Computed values

Calculations on ZnSi (P21/m) with r²SCAN+D3(BJ) yield a computed band-gap energy of 0.00 eV.
Calculations on Zn3TeS2 (I212121) ((001) biaxial strain, ε∥ = +3%, ε⊥ = 0) with hybrid DFT (HSE06) yield a computed band-gap energy of 1.69 eV.
Calculations on TiRh3 (Pm-3m) (-1.5% uniaxial strain parallel to [111]) with DFT (r2SCAN) yield a computed band-gap energy of 0.00 eV. Experimentally, unstrained TiRh3 (Pm-3m) has a band gap of 0 eV (a metal, no gap).
Calculations on MoTe2 (P-6m2) ((0001) biaxial strain, ε∥ = +3%, ε⊥ = 0) with WC yield a computed band-gap energy of 0.72 eV. Experiment gives unstrained MoTe2 (phase not stated) a band gap of 1.0 eV (bulk).
With hybrid DFT (HSE06), we obtain for Tl2AsBi (I-42d) a computed band-gap energy of 0.00 eV.
With revPBE0, we obtain for GaS (R3m) a computed band-gap energy of 3.04 eV. Measurements on GaS (3-layer polytype, R3m) find a band gap of 2.53 eV (nanostructure, optical).
Calculations on RbKAuAs (P21/m) (fixed RbKAgAs cell) with rev-vdW-DF2 yield a computed band-gap energy of 1.00 eV.
Calculations on CdSe (P42/mnm) with TASK yield a computed band-gap energy of 2.15 eV. Measurements on CdSe (P63mc) find a band gap of 1.75 eV (n-type).
Calculations on Ti2ZrNi (P4/mmm) with hybrid DFT (HSE06) yield a computed band-gap energy of 0.00 eV.
With GW (G0W0 from HSE06), we obtain for RbCdTlCl6 (P312) (fixed CsCdTlCl6 cell) a computed band-gap energy of 5.30 eV.
Calculations on Hf3Ru6In2Ga (Immm) with hybrid DFT (HSE06) yield a computed band-gap energy of 0.00 eV.
With hybrid DFT (HSE06), we obtain for RuRh (I41/amd) a computed band-gap energy of 0.00 eV.